Calculations on the (001) surface of Rb2Sb4S7 (#14) with r²SCAN yield a valence band maximum below the vacuum level of 4.59 eV.

With Boltzmann equation in r2SCAN, we obtain for antiperovskite Er3TlC an off-diagonal fraction κOD/κL at room temperature (BTE, r2SCAN) of 3.88 % and a mean relative phonon linewidth at room temperature (BTE, r2SCAN) of 1.74 %.

With vdW-DF-cx, we obtain for RhZn6 (#65) a magnetization M of 0.00 μ_B/atom.

Calculations on KTbS2 (#166) with r²SCAN yield a volume of 26.1 Å³ per atom. In experiments on it, the volume is 25.94 Å³/atom (295 K, diffraction).

With r2SCAN+rVV10, we obtain for the (110) surface of LiAlSnSe4 (#82) a valence band maximum below the vacuum level of 5.80 eV.

With r²SCAN, we obtain for AgCd2AlS4 (#121) a phonon thermal conductivity along the c axis at room temperature from r2SCAN Boltzmann transport calculations of 2.10 W/m-K.

Calculations on MnCoGa (#156) with r²SCAN yield a shear modulus G of 65 GPa and a Young modulus of 167 GPa.

With Meep, on r2SCAN+rVV10 with the gap of HSE06, we obtain for ZrPdSn (F-43m) a wire-grid polarisation extinction ratio for 193 nm light of 22.1 dB and a WGP transmission T (λ = 193 nm) of 34 %.

With r2SCAN0, we obtain for La5Si3O13 (#176) a calculated Eg^dir of 1.99 eV, a ρ of 5.54 g/cc and an energy above the convex hull of competing phases of 58 meV atom⁻¹.

Calculations on the (10-2) surface of HfTeO5 (#15) with r2SCAN+rVV10 yield a surface energy γ of 1.27 J/m².

With r²SCAN, we obtain for Fe3Co4Ge2 (#164) a ρ of 8.72 g/cc, an energy above the convex hull of competing phases of 33 meV atom⁻¹, an atomization energy per atom of 4.68 eV/atom and a density of states at the Fermi level of 0.53 per eV per atom.

With isotropic Eliashberg theory in r2SCAN, we obtain for Sc3TiN4 (Cmmm) (spin-orbit: if heavy) a superconducting transition temperature from isotropic Eliashberg theory of 0.0 K.

With r²SCAN, we obtain for elpasolite Rb2KGaF6 (Fm-3m) a magnetization M of 0.00 μ_B/atom.

With TASK, we obtain for LiSiB (F-43m) a calculated TASK band gap indirectness (E_dir − Eg) of 2.56 eV.

Calculations on Ni3Pb2S2 (#166) with r²SCAN yield a majority-minus-minority spin polarisation of the current of 0.00 %, an ωp,min over all directions of 1.91 eV, a max. eigenvalue of the ωp tensor of 2.09 eV, a ρλ product of 35.1 10⁻¹⁶ Ω m², a best-axis ρλ product of 32.5 10⁻¹⁶ Ω m² and a ρλ along the worst axis of 41.9 10⁻¹⁶ Ω m².

Calculations on Ba2PrGaSe5 (#36) with HSE (remark: without spin-orbit coupling) yield an assured electron Fermi-surface complexity factor Nv*K* at the HSE06 level of 1.2, an assured electron density-of-states effective mass (HSE06) of 0.32 mₑ and a minimum vertical separation between the two lowest conduction bands near the CBM (HSE06, up to 5 eV) of 0.44 eV.

With r2SCAN+rVV10, we obtain for PdZnIn (Cmcm) a formation energy of -0.45 eV/atom.

With r2SCAN with spin-orbit coupling, we obtain for Cu2ZnSiTeSe3 (#8) a r2SCAN spin splitting at the valence band maximum of 2 meV, a linear-in-k spin-splitting parameter of the valence band edge from r²SCAN of 0.16 eV Å, a Rashba character of the spin texture around the valence band maximum in r²SCAN of 60 %, a r2SCAN share of the spin texture along one axis near the VBM of 70 % and an overall single-axis fraction of the VBM spin texture (r2SCAN) of 59 %.

Calculations on KHg(OCN)3 (#62) with HSE yield a formation energy of -0.57 eV/atom.

With r²SCAN, we obtain for Heusler LiNi2Ge (Fm-3m) a volume of 11.1 Å³ per atom.

Calculations on La3Ga3Al (#44) with r2SCAN+rVV10 yield a volume of 26.3 Å³ per atom.

Calculations on Ti4NbCo5 (P4/mmm) with r²SCAN yield a formation energy of -0.35 eV/atom.

With r2SCAN0, we obtain for Zn3BeTe4 (P-43m) a volume of 26.9 Å³ per atom.

With Monte Carlo on r2SCAN's valleys, we obtain for CaMg2N2 (calcium magnesium nitride) (#164) (bands: r2scan, direction: fastest, kelvin: 300, field: 300, length: 50) a peak electron drift velocity of 1.60 10⁷ cm/s, an electric field to reach 90% of the maximum electron drift velocity of 460 kV/cm, an electron drift velocity at 300 kV/cm of 1.31 10⁷ cm/s, an electron ⟨E⟩ at 300 kV/cm of 0.221 eV, an average electron velocity over the first 50 nm at 300 kV/cm of 1.59 10⁷ cm/s and an electron mobility parallel to the electric field (Monte Carlo) of 290 cm2/V·s.